DFT results

- barium thiosilicate (Pnma): r²SCAN volume 26.5 Å³/atom
- MgHfO3 (R3c): HSE06 volume 11.4 Å³/atom
- barium indium oxide (Ba6In7O16) (I-43d): r²SCAN volume 22.8 Å³/atom
- zirconium platinum carbide (Zr3PtC) (Cmcm): HSE06 volume 17.5 Å³/atom
- ScCu3 intermetallic (Pm-3m): r²SCAN volume 14.3 Å³/atom
- cadmium beryllium selenide (CdBeSe2) (Pna21): r²SCAN+rVV10 volume 22.0 Å³/atom
- calcium zinc gallium germanide (CaZnGa2Ge) (I-4m2): r²SCAN+rVV10 volume 19.4 Å³/atom
- Be2TeSe (I-42d): r²SCAN+rVV10 volume 19.6 Å³/atom
- α-PbO2-type tin dioxide: r²SCAN volume 11.9 Å³/atom; vs expt.: SnO2 (P42/mnm): volume = 11.91 Å³/atom (diffraction)
- zirconium technetium silicide (Zr2Tc3Si4) (P21/c): r²SCAN volume 15.1 Å³/atom
- Bi2Ge2Te5 (P3m1), no spin: r²SCAN+D4 volume 31.3 Å³/atom
- BaIrZn3 intermetallic (Imma): r²SCAN volume 22.5 Å³/atom
- Zn8Ge3Si4CP16 (I-4): r²SCANh volume 18.6 Å³/atom
- bismuth copper tungsten oxide (BiCuW2O8) (C2/m): r²SCAN+rVV10 volume 13.0 Å³/atom; vs expt.: BiCuW2O8 (P1): volume = 13.12 Å³/atom (diffraction)
- cerium copper antimonide (CeCuSb2) (P4/nmm): r²SCAN volume 24.3 Å³/atom
- barium holmium iron sulfide (BaHo2FeS5) (I4/mcm): r²SCAN volume 21.8 Å³/atom
- strontium nickel platinum oxide (Sr3NiPtO6) (R-3c): r²SCAN volume 13.5 Å³/atom
- KRhSn intermetallic (P4/nmm): r²SCAN volume 27.7 Å³/atom
- uranium osmium silicide (UOs2Si2) (I4/mmm): PBEsol volume 16.1 Å³/atom
- potassium thallium sulfide (KTlS) (P21/m): r²SCAN+rVV10 volume 30.7 Å³/atom
- X2-Sc2SiO5 (C2/c): r²SCAN volume 11.7 Å³/atom
- CoAl3O6 (R3): r²SCAN+U volume 8.5 Å³/atom
- Ca3Ni4Cr(SO4)8 (P-1): r²SCAN+U volume 12.0 Å³/atom
- Mg2Si2AsP3 (C2): HSE06 volume 21.4 Å³/atom
- Mo2Be3B2 (Cmmm): r²SCAN volume 10.0 Å³/atom
- Ta3Nb2Re intermetallic (Cmmm): r²SCAN volume 17.3 Å³/atom
- Nb6Ni7 μ phase: r²SCAN volume 13.7 Å³/atom
- Pb16O15Te (Cm): HSE06+D3 volume 20.0 Å³/atom
- bismuth niobate (Pnna): r²SCAN volume 14.0 Å³/atom; vs expt.: volume = 13.83 Å³/atom (diffraction)
- lanthanum silicide (La3Si4) (Immm): r²SCAN volume 24.0 Å³/atom
- Sr5CuNb36O96 (P1): r²SCAN volume 13.0 Å³/atom
- chromium niobium sulfide (CrNb3S6) (P6322): r²SCAN volume 17.7 Å³/atom